ordered Ge$_{0.5}$Si$_{3.5}$C (R3m), under biaxial strain of -2% in the (0001) plane by AM05 → computed band gap 0.00 eV
Ba$_2$ZrSnO$_6$ (Fm-3m), pressure: 6 GPa by DD-RSH-CAM → computed band gap 7.55 eV [expt.: BaZr0.5Sn0.5O3 (alloy, Pm-3m) at ambient pressure: band gap 4.2 eV (UV-vis diffuse reflectance at room temperature)]
MnIn (P6/mmm), +1% [11-20] uniaxial strain by PBEsol → computed band gap 0.00 eV
RbK2TlBr4 (P2/m) by r²SCAN → density 3.786 g/cm³, mean distance to the nearest neighbour 3.323 Å, lattice constant a 8.192 Å, lattice constant b 4.734 Å, lattice constant c 8.242 Å, β of the conventional cell 109.3 °
ε-Ag$_3$Sn (Pmmn), +0.75% [010] uniaxial strain by PET-MAD-S 1.6 (machine-learned potential) → lowest optical phonon at the zone centre (negative if imaginary) 57.21 cm⁻¹
CdSiBr$_6$ (R-3) by HSE06 → formation energy -0.72 eV per atom
TaTi$_2$SiC$_4$ (P3m1) by WC → formation energy -0.12 eV per atom
W$_3$TiC$_2$Si$_2$ (P3m1) by r²SCAN → resistivity at 300 K 76.3 μΩ cm
Ta$_8$Cd (I4/mmm) by r²SCAN → lowest optical phonon at the zone centre (negative if imaginary) 75.58 cm⁻¹
Cd3HgS3Se (Pm) by vdW-DF3-opt2 (remark: doubtful: the gap is so narrow that the bands may be inverted) → mean electron effective mass 0.04 electron masses
Mo6RhNi (Pm-3) by MACE-MPA-0 (machine-learned potential) → volume 15.0 Å³ per atom
Ag$_2$CoAl$_3$ (P4/mmm) by PET-OMat-S (machine-learned potential) → elastic constant C44 26.29 GPa, Poisson's ratio (Hill average) 0.379, longitudinal speed of sound in a polycrystal 4.593 km/s, transverse speed of sound in a polycrystal 2.031 km/s, elastic Debye temperature 276.6 K
ZrPt (Pmma) by PET-OMat-S (machine-learned potential) → formation energy -1.00 eV per atom [expt.: ZrPt (Cmcm): formation enthalpy -190 kJ/mol]
Ta3NbW4 (P4/mmm) by PBEsol → computed band gap 0.00 eV
L12 PtCu$_3$ by r²SCAN → density of states within about 0.2 eV of the Fermi level 0.452 states/eV per atom, mean Fermi velocity 5.937 10⁵ m/s
CsZnTlCl4 (I4mm) by LDA → mean electron effective mass 0.67 electron masses
VPb$_2$Br$_6$ (C2/m), constrained to the VPb$_2$I$_6$ lattice by r²SCAN+rVV10 → largest spin moment on one atom 2.715 μB
Mo$_6$B$_3$C (Amm2), under biaxial strain of -1.5% in the (001) plane by r²SCAN → density of states within about 0.2 eV of the Fermi level 0.489 states/eV per atom
AlGa$_2$NO$_7$ (Cm) by r²SCAN → volume 11.0 Å³ per atom
ZrTiNi (P4/nmm) by r²SCAN-L → density of states within about 0.2 eV of the Fermi level 1.071 states/eV per atom
rock-salt InP (Fm-3m), -1.5% [111] uniaxial strain by r²SCAN → volume 20.6 Å³ per atom [expt.: unstrained InP (F-43m): volume 25.27 Å³/atom (diffraction)]
Li$_2$CdI$_4$ (P-42m), under biaxial strain of +1.2% in the (001) plane by r²SCAN+D3(BJ)-ATM → static dielectric constant 5.6
Ca2LaTaO6 (R-3), +0.8% biaxial strain in the (0001) plane by HSE06 → computed band gap 4.98 eV
LaSrMgIn (F-43m) by PBEsol → resistivity at 300 K 53.6 μΩ cm
Ga$_4$AlP$_2$N$_2$Sb (Imm2) by PET-MAD-S 1.6 (machine-learned potential) → elastic Debye temperature 430.2 K
K$_3$H$_2$F (Immm), pressure: 3 GPa by PBEsol → volume 18.3 Å³ per atom
Mo5Pt (Cmmm), on the lattice of V5Pt by PBEsol → density of states within about 0.2 eV of the Fermi level 0.949 states/eV per atom
ordered Ga$_{0.75}$Al$_{0.25}$P$_{0.5}$Sb$_{0.5}$ (R3m), -1.2% [11-20] uniaxial strain by HSE06 → computed band gap 0.19 eV
W$_2$IrCo (P4/mmm) by PBEsol → elastic Debye temperature 420.1 K
Sr$_2$BaBN$_3$ (P4/mmm) by MACE-MPA-0 (machine-learned potential) → elastic constant C11 103.5 GPa, elastic constant C12 28.90 GPa, elastic constant C13 29.14 GPa, elastic constant C33 141.0 GPa, elastic constant C44 -10.25 GPa
AgScS$_2$ (P3m1) by r²SCAN → volume 20.9 Å³ per atom
tI16-B$_2$CO, pressure: 2.5 GPa by PBEsol → static dielectric constant 11.7